Calculated properties

Q: What does PET-MAD-S 1.6 (machine-learned potential) give for yttrium scandium aluminum nitride (YSc3AlN5) (#160) (remark: without LO-TO splitting)?
A: The top zone-centre optical mode is 698 cm^-1.

Q: What does PBEsol+U give for MgMnSeTe (#25) (remark: not the ground state; without LO-TO splitting)?
A: The top zone-centre optical mode is 270 cm^-1.

Q: What does MACE-MPA-0+D3(BJ) (machine-learned potential) give for O3-type sodium chromium oxide (under uniaxial strain of -3% in the [1-100] direction) (remark: not the ground state; without LO-TO splitting)?
A: The top zone-centre optical mode is 532 cm^-1.

As measured, unstrained SiC (3C (zinc blende), F-43m) has a highest zone-centre phonon of 797.5 cm⁻¹ (292 K, FTIR reflectance).
Task: estimate the DFT (PBEsol) result for 4H-carborundum (+1% (11-20) biaxial strain) (remark: without LO-TO splitting).
Answer: top zone-centre optical mode 885 cm^-1

Task: estimate the rev-vdW-DF2 result for HfSSe (#164) (remark: without LO-TO splitting).
Answer: top zone-centre optical mode 314 cm^-1

Q: What does PET-OMat-S (machine-learned potential) give for hafnium niobium silicide (HfNbSi2) (#71) (remark: without LO-TO splitting)?
A: The top zone-centre optical mode is 363 cm^-1.

Task: estimate the DFT-LDA result for tetra-auricupride (AuCu) (-1% (001) biaxial strain) (remark: without LO-TO splitting).
Answer: top zone-centre optical mode 212 cm^-1

Q: What does WC give for PtOS (P4/nmm) (remark: without LO-TO splitting)?
A: The top zone-centre optical mode is 424 cm^-1.

Q: What does DFT (PBEsol) give for Ge7Si (#25) (remark: without LO-TO splitting)?
A: The top zone-centre optical mode is 389 cm^-1.

Q: What does DFT (PBE) give for intermetallic YSc (#187) (-2.4% (0001) biaxial strain) (remark: without LO-TO splitting)?
A: The top zone-centre optical mode is 177 cm^-1.

Q: What does MACE-MPA-0 (machine-learned potential) give for MoGeSi (Cm) (remark: without LO-TO splitting)?
A: The top zone-centre optical mode is 363 cm^-1.

Task: estimate the DFT (PBEsol) result for hcp Cd (P63/mmc) (remark: without LO-TO splitting).
Answer: top zone-centre optical mode 118 cm^-1